Simulation summary

| compound | symmetry | case | method | result | measured |
|---|---|---|---|---|---|
| BaPbS4 | C2 | - | r2SCAN | energy relative to competing phases 68 meV atom⁻¹ | - |
| Ti3Mo2Ru2 | R-3m | - | r2SCAN | average formation energy E_f for a vacancy set 2.99 eV | - |
| In3Te2Se2 | C2/m | (10-1)-oriented surface | r2SCAN+rVV10 | work function Φ 4.69 eV | - |
| tetragonal pentavanadium trisilicide | - | - | r2SCAN | average volume per atom 12.8 Å³ per atom | volume = 13.21 Å³/atom (diffraction) |
| Hg2Ir2O7 | Fd-3m | - | r2SCAN | formation energy -0.71 eV per atom | - |
| 24R-SiC | R3m | - | derived from HSE06, and from the study of doping limits (r2SCAN, against HSE06's band edges) | energy difference between the n-type and p-type doping limits 5.08 eV | - |
| calcite-type scandium borate | - | - | r2SCAN | density ρ 3.44 g/cc; energy relative to competing phases -18 meV atom⁻¹; crystal binding energy relative to isolated atoms 7.02 eV per atom | density = 3.47 g/cm³ (calcite, X-ray) |
| LaMg2TaO6 | P42/n | - | HSE06 | calculated E_gap 5.62 eV | - |
| CoGaO3 | C2/m | - | r2SCAN | average volume per atom 9.7 Å³ per atom | - |
| Sc3Zr7W2N12 | C2/m | - | r2SCAN | density ρ 7.88 g/cc; electronic DOS g(E_F) 0.27 per eV per atom | - |
| LiCaLuMgS4 | P2/m | - | PBEsol | formation energy -1.85 eV per atom | - |
| HfNiCu2 | Pmmn | - | r2SCAN, from the Fermi surface | average plasma frequency ω_p 4.07 eV | - |